Calculations on LiCu₃ZrTe₄ in P4̄3m with r2SCAN-L yield a hole mass (harmonic mean over directions) of 0.518 m_e and a median energy of the optical transitions of 3.964 eV. Calculations on LiCrS2 in C2/m with LDA (VWN) yield a hole mass (harmonic mean over directions) of 1.344 m_e and a largest spin moment on one atom of 2.518 μB. Experimentally, LiCrS2 (P-3m1) has an ordered moment of 2.26 μB (powder, for Cr, neutron diffraction). Calculations on C₅H₁₀CdN₄O₄S₂ in P2₁2₁2₁ (under 6 GPa pressure) with r2SCAN+D4 (remark: doubtful) yield a hole mass (harmonic mean over directions) of 3.328 m_e. Calculations on ordered TaTe₄I₀.₅Cl₀.₅ in C2 with rev-vdW-DF2 yield a hole mass (harmonic mean over directions) of 0.575 m_e. Calculations on C₁₄H₁₄Br₂N₂OZn in P1̄ with r2SCAN+D3(BJ)-ATM (remark: doubtful) yield a hole mass (harmonic mean over directions) of 2.395 m_e. With r2SCAN, we obtain for BaAl₂ZrO₆ in P2₁/c ((001)-plane biaxial strain: +2.4%, cell clamped out of plane) a hole mass (harmonic mean over directions) of 1.571 m_e, an energy relative to the unstrained cell of 12.99 meV/atom and a mean in-plane stress, positive in tension of 6.501 GPa. Calculations on Ag₂SiSe₃ in Cmc2₁ with PBEsol yield a hole mass (harmonic mean over directions) of 0.608 m_e, a shear modulus (Hill average) of 14.70 GPa, a Young's modulus (Hill average) of 40.42 GPa, a Poisson's ratio (Hill average) of 0.375 and a longitudinal speed of sound in a polycrystal of 3.637 km/s. With r2SCAN, we obtain for SiO2 in Cc (+4.5% shear strain between [010] and [001]) (remark: doubtful: the cell isn't fully relaxed) a hole mass (harmonic mean over directions) of 2.695 m_e, an energy relative to the unstrained cell of 2.643 meV/atom and a shear stress of 1.258 GPa.